Calculated properties

TaO in Pm3̄m, No. 221 by r2SCAN meta-GGA -> average volume per atom 12.4 Å3/atom; vs lab value: TaO (Fm-3m): volume = 10.50 Å³/atom (diffraction)
CsCuSe in Cmcm by DFT (PBEsol) -> average volume per atom 35.2 Å3/atom
Hf₂C in P3̄m1, No. 164 by r2SCAN meta-GGA -> average volume per atom 16.5 Å3/atom
Ti₃P₂H₂ in R3̄m, No. 166 by r2SCAN meta-GGA -> average volume per atom 12.0 Å3/atom
Li2SrMg2Si2 in R-3m by r2SCAN meta-GGA -> average volume per atom 21.1 Å3/atom
GaBeF₅ in C2/c, No. 15 by r2SCAN+rVV10 -> average volume per atom 11.7 Å3/atom
Th₂O₃Te in P4/nmm, No. 129 by r2SCAN meta-GGA -> average volume per atom 19.6 Å3/atom
PbClF in Pnma, No. 62 by HSE06 hybrid DFT -> average volume per atom 21.6 Å3/atom; vs lab value: PbClF (P4/nmm): volume = 20.32 Å³/atom (diffraction)
CdPt₂CaH in P4/mmm, No. 123 by DFT (PBE) -> average volume per atom 16.3 Å3/atom
MoCrLi₂O₄ in Imma, No. 74 by r2SCAN+U -> average volume per atom 9.5 Å3/atom
Ti2B2N in R-3m by r2SCAN meta-GGA -> average volume per atom 8.9 Å3/atom
In₃P₂SCl in Pmn2₁, No. 31 by r2SCAN+rVV10 -> average volume per atom 26.8 Å3/atom
Y₄SrSe₅ in R3̄m, No. 166 by r2SCAN+rVV10 -> average volume per atom 24.7 Å3/atom
VZn₂N₃ in Cmc2₁, No. 36 by DFT-LDA -> average volume per atom 11.0 Å3/atom
GaIrSi in F4̄3m, No. 216 by DFT (PBEsol) -> average volume per atom 16.0 Å3/atom
Pt2Ga2Sn in P-3m1 by DFT (PBEsol) -> average volume per atom 18.4 Å3/atom
SnCaH in P4/nmm, No. 129 by r2SCAN meta-GGA -> average volume per atom 20.2 Å3/atom
CuWO₆As in Pnma, No. 62 by r2SCAN meta-GGA -> average volume per atom 14.4 Å3/atom
hexagonal Y₂O₂S in P3̄m1, No. 164 by r2SCAN+rVV10 -> average volume per atom 16.3 Å3/atom
In₂MgLi₂ in R3̄m, No. 166 by r2SCAN meta-GGA -> average volume per atom 19.8 Å3/atom
AuPtNb in Pmmn, No. 59 by DFT (PBEsol) -> average volume per atom 16.2 Å3/atom
NaBe4P3 in R-3m by r2SCAN+rVV10 -> average volume per atom 14.3 Å3/atom
NaSbS₂ in P2/c, No. 13 by r2SCAN meta-GGA -> average volume per atom 23.8 Å3/atom; vs lab value: NaSbS2 (P-1): volume = 23.95 Å³/atom (diffraction)
1T-Ta2CS2 in P-3m1 by r2SCAN+rVV10 -> average volume per atom 16.0 Å3/atom
Ti2SnSb3 in Fmm2 by r2SCAN meta-GGA -> average volume per atom 21.7 Å3/atom
AgLi₂Sb in Fm3̄m, No. 225 by HSE06 hybrid DFT -> average volume per atom 17.6 Å3/atom; vs lab value: AgLi2Sb (F-43m): volume = 17.83 Å³/atom (diffraction)
AlRbCs₂Cl₆ in Fm3̄m, No. 225 by r2SCAN+rVV10 -> average volume per atom 30.9 Å3/atom
Hg3Te2I2 in C2 by r2SCAN+rVV10 -> average volume per atom 35.5 Å3/atom; vs lab value: Hg3Te2I2 (C2/c): volume = 34.77 Å³/atom (diffraction)
LaLiO₂ in P4/nmm, No. 129 by r2SCAN+rVV10 -> average volume per atom 12.9 Å3/atom
antifluorite Li2Se in Fm-3m by HSE06 hybrid DFT -> average volume per atom 17.8 Å3/atom; vs lab value: volume = 18.05 Å³/atom (diffraction)
MnMgCl₆ in R3, No. 146 by r2SCAN+rVV10 -> average volume per atom 22.7 Å3/atom
CrBa₂Se₂Br₂ in I4/mmm, No. 139 by r2SCAN+rVV10 -> average volume per atom 30.5 Å3/atom